Formula  Symmetry  Case  Theory  Remark  Result  experiment
InBi  F-43m  (110) surface, 7.3 Å film  DFT-PBEsol  -  VBM depth below vacuum 4.21 eV  -
SnTe  R$\bar{3}$m  isolated sheet, 1 layer  rev-vdW-DF2  -  cleaving energy 0.28 J/m2  -
CoNiSi$_2$  Pmmm  under -3.6% of biaxial strain in the (100) plane  DFT-PBEsol  -  N(E) within ~0.4 eV of E$_F$ 0.523 states/eV per atom  -
Mn$_3$Sn  P6$_3$/mmc  -  MACE-MPA-0 (machine-learned potential)  -  volume 13.9 Å3/atom  -
Pb3CdSn2Te6  Cmmm  -  DFT-PBEsol  -  volume 31.6 Å3/atom  -
Bi$_2$OS$_2$  -  isolated sheet  DFT-PBEsol  -  theoretical maximum gap around the Fermi energy 0.911 eV; theoretical E$_{gap}$ (HOMO-LUMO) 0.911 eV  -
wurtzite GaN  P63mc  Pb substituting for Ga, 1 in 18  DFT-PBE  -  net spin magnetic moment per cell 0.926 μ_B; largest atomic spin magnetic moment 0.176 μ_B  -
TaMoN  P4/nmm  -  DFT-PBEsol  -  unit cell dimension a 3.068 Å; lattice parameter c 7.752 Å; ρ$_{calc}$ 13.24 g/cm^3; average nearest-neighbour interatomic distance 2.169 Å; shortest interatomic distance 2.157 Å  a = 3.081, c = 7.8 Å (diffraction)
ZnHgSTe  P3m1  -  PBEsol+D3  -  theoretical band-gap energy 0.00 eV  -
SnSiO4  C2221  -  DFT-PBEsol  doubtful  harmonic mean of the directional hole effective masses 3.795 m_0  -
TaWS$_4$  P$\bar{6}$m2  neutral sulfur vacancy (next to 3 Ta), 24-atom cell  PBE+D3(BJ)  -  N(E) within ~0.4 eV of E$_F$ 0.253 states/eV per atom  -
NbWS$_4$  Cm  isolated sheet, 1 layer  PBE+D3(BJ)  -  average nearest-neighbour interatomic distance 2.422 Å; thickness between the outermost atoms 3.150 Å; unit cell dimension a 3.244 Å; lattice constant b 5.631 Å  -
InTaO$_4$  Cmc2$_1$  -  DFT-r2SCAN  -  ΔH$_f$ -2.51 eV per atom  -
HgCdSe$_2$  -  (11$\bar{2}$0) thin film, about 9 Å thick, with S for the outermost Se  DFT-PBEsol  -  VBM depth below vacuum 5.77 eV  -
zinc-blende CdSe  F-43m  (110) surface, 11.0 Å film  MS2  doubtful: it includes the strain energy of another functional's geometry  surface energy σ 0.33 J/m2  -
Hf2Ti3C5  R-3m  W substituting for Ti (site 2 of 2), 16.7% W  DFT (LDA)  -  N(E) within ~0.4 eV of E$_F$ 0.213 states/eV per atom  -
kotulskite (PdTe)  P63/mmc  -  r²SCAN+rVV10  -  N(E) within ~0.4 eV of E$_F$ 0.493 states/eV per atom  -
FePdSi2  P21  (001) surface, 9.3 Å film  DFT-PBE  doubtful  average nearest-neighbour interatomic distance 2.350 Å; film thickness t from the outermost nuclear positions 8.118 Å; shortest interatomic distance 2.290 Å  -
ZrSn3S8  C2/m  -  HSEsol  -  theoretical maximum gap around the Fermi energy 0.816 eV; theoretical E$_{gap}$ (HOMO-LUMO) 0.816 eV  -
hcp Cd(0001) surface  -  5.6 Å film  SCAN  doubtful: the k-mesh, or the interpolation on it, may be too coarse  WF 4.16 eV  Cd (hexagonal close-packed, P63/mmc): work function = 4.07 eV (photoelectric)
Si$_4$Ge$_3$C  P$\bar{4}$2m  neutral germanium vacancy (site 2 of 2), under -3% of biaxial strain in the (001) plane, 32-atom cell, from the pure elements  WC  doubtful: it includes the strain energy of another functional's geometry  formation energy 0.59 eV  -
PbSnSe2  -  sheet  DFT-PBEsol  doubtful  VBM depth below vacuum 3.98 eV  -
Hf$_3$GeSi$_4$O$_{16}$  P1  -  PBE0  -  theoretical band-gap energy 7.13 eV  -
GeSb2Se2Te2  R3m  sheet, 1 layer  PBE+D2  -  m$_e$* 0.13 m_0  -
Li$_2$TaNbO$_6$(11$\bar{2}$0) surface  R$\bar{3}$  5.2 Å film  DFT-PBE  -  surface energy σ 0.68 J/m2  -
SiGe(11$\bar{2}$0) surface  P3m1  7.9 Å film, hydrogen-capped  DFT-PBE  -  VBM depth below vacuum 4.31 eV  -
ZrLiSiAs(100) surface  P4/nmm  3.6 Å film  DFT-PBE  doubtful: it includes the strain energy of another functional's geometry  surface energy σ 1.34 J/m2  -
BiSbSTe$_2$  -  isolated sheet  DFT-PBEsol  -  VBM depth below vacuum 5.16 eV  -
orthorhombic BiNbO$_4$  -  chlorine on the oxygen site (2-fold site), 1 in 32  DFT-PBE  -  unit cell dimension a 5.911 Å; lattice constant b 11.83 Å; lattice parameter c 5.216 Å; average distance from the impurity site to its closest neighbour 2.570 Å; atomic volume change ΔΩ/Ω$_0$ 4.460 %  -
YScInN$_3$(010) surface  Imm2  7.1 Å film  DFT-PBE  -  electron affinity χ 2.70 eV  -
B$_6$P  R$\bar{3}$m  neutral boron vacancy (next to 6 B), 28-atom cell  DFT-PBE  -  average displacement of first-nearest-neighbor atoms away from the defect site 0.039 Å; maximum host-atom displacement 0.251 Å  -
HfTi$_3$Si$_4$  Pm  zirconium on the hafnium site, 1 in 4  DFT-PBE  -  ΔE$_{sub}$ -0.18 eV  -